Calculated properties

Formula, Symmetry, System, Functional, Remark, Result, experimental value
Al2S3, "Cmc21, No. 36", -, r²SCAN and r²SCAN+rVV10, -, highest polar LO phonon frequency 563 cm-1, -
Hg2As3Br, "C2/c, No. 15", 300 K, r²SCAN+rVV10, -, third-order anharmonic force in classically sampled thermal configurations as a percent of the harmonic force 17; 100 × τ_4ph⁻¹/τ_total⁻¹ for heat-carrying modes 30; tunnelling contribution as a percentage of thermal conductivity 10, -
MgCuP, "Pnma, No. 62", 300 K, r2SCAN, -, lattice thermal conductivity along the a axis 2.4 W/(m K); b-direction phonon thermal conductivity kph 2.6 W/(m K); phonon thermal conductivity parallel to c 2.4 W/(m K), "thermal conductivity = 2.5 W/(m K) (polycrystal, 340 K, less the electrons' part, total conductivity less Wiedemann-Franz part)"
K2SrCdSb2, "Pmc21, No. 26", -, r2SCAN, signs depend on the cell's orientation, second harmonic generation (SHG) coefficient d33 76.4 pm/V; second harmonic generation (SHG) coefficient d32 -30.1 pm/V; second harmonic generation (SHG) coefficient d31 12.8 pm/V, -